Computed values

Ga2InBN4 (space group Cm) | GGA-PBE | calculated band gap 1.16 eV
GeHf2N4 (space group P21/m) | optB88-vdW | calculated band gap 1.61 eV
FeZnPBr (space group Pm), +1.6% (100) biaxial strain | GGA-PBEsol | magnetic moment 0.00 μB per atom
lanthanum scandium oxide (space group P3m1) | revPBE | electron effective mass 1.02 electron masses
bismuth sulphide (space group Pnma), uniaxial [010] strain of -1% | DFT-LDA | hole mass (harmonic mean over directions) 1.464 m_e
VSSe (space group P3m1) | DFT-LDA | density of states within about 0.4 eV of the Fermi level 0.689 states/eV per atom | spin polarisation near the Fermi level -7.17 % | largest spin moment on one atom 0.540 μB
RuCoNi2Si8 (space group Cm), uniaxial [100] strain of +1% | GGA-PBE | density of states within about 0.4 eV of the Fermi level 0.276 states/eV per atom
VBrCl (space group Cm) | MACE-MPA-0+D3(BJ) (machine-learned potential) (remark: doubtful) | bulk modulus 26 GPa
Zr3CN2 (space group C2/m), +3% uniaxial deformation along [100], cell otherwise fixed | GGA-PBE | density of states within about 0.4 eV of the Fermi level 0.305 states/eV per atom | energy relative to the unstrained cell 14.55 meV/atom | uniaxial stress, positive in tension 12.25 GPa
Cu2In3 (space group C2/m) | GGA-PBEsol | volume 18.9 Å³ per atom
2H-gallium monophosphide, +0.75% (0001) biaxial strain | r²SCAN | lowest optical phonon at the zone centre (negative if imaginary) 81.95 cm⁻¹ | mean electronic relative permittivity 9.240 | long-wavelength refractive index (mean over directions) 3.040; vs lab value: unstrained GaP (F-43m): refractive index 3.31; unstrained GaP (zincblende, F-43m): electronic permittivity 9.11 (300 K, derived from refractive index data)
ordered Hf0.5Zr0.5O2 (space group P-4m2) | MS2 (remark: without LO-TO splitting) | highest zone-center phonon 660 cm⁻¹
rock salt zirconium(III) nitride (space group Fm-3m) | SevenNet-0 (machine-learned potential) | highest zone-centre vibration of the computed cell 338.4 cm⁻¹
ordered TiSe0.5S0.5 (space group P-6m2) | r²SCAN | lowest optical phonon at the zone centre (negative if imaginary) 202.6 cm⁻¹
ZrSnS4, two-dimensional crystal, lattice parameters set to ZrSnSe4 values | DFT-LDA | ionization energy 6.83 eV
ordered ZnSe0.5Te0.5 (space group Pm), -2.25% (001) biaxial strain | r²SCAN | hole mass (harmonic mean over directions) 0.261 m_e | mean in-plane stress, positive in tension -2.917 GPa
GeSbSe (space group Pnna), +0.75% (001) biaxial strain | PET-OMAD-S+D3(BJ) (machine-learned potential) | energy relative to the unstrained cell 0.548 meV/atom | mean in-plane stress, positive in tension 0.433 GPa
alpha-KHF2 (space group I4/mcm), +1.5% uniaxial strain along [110] | DFT-LDA | volume 12.3 Å³ per atom; vs lab value: unstrained KHF2 (I4/mcm): volume 13.68 Å³/atom (diffraction)
BiInS3 (space group R3c) | GGA-PBEsol | bulk modulus 60 GPa
NbZrSi2O8 (space group I-4m2) | LAK (remark: doubtful) | density of states within about 0.4 eV of the Fermi level 0.220 states/eV per atom
BaTi3O6 (space group P4/mmm) | GGA-PBEsol | density of states within about 0.2 eV of the Fermi level 0.435 states/eV per atom | spin polarisation near the Fermi level 62.64 %
TaInO2 (space group P-6m2) | GGA-PBE | bulk modulus 97 GPa
Si2GeSn (space group Cm), +1% biaxial strain in the (001) plane, other dimensions held | GGA-PBE | density of states within about 0.4 eV of the Fermi level 0.087 states/eV per atom | energy relative to the unstrained cell 2.444 meV/atom | mean in-plane stress, positive in tension 1.516 GPa
stannous sulfide (space group Pnma) | GGA-PBEsol | lattice constant a 11.14 Å | lattice constant b 3.988 Å | lattice constant c 4.228 Å | density 5.332 g/cm³ | mean distance to the nearest neighbour 2.626 Å | shortest distance from Sn to another atom 2.626 Å; vs lab value: a = 11.19, b = 3.98, c = 4.33 Å (295 K, synchrotron powder XRD, on the paper's own axes), density 5.08 g/cm³ (288 to 298 K)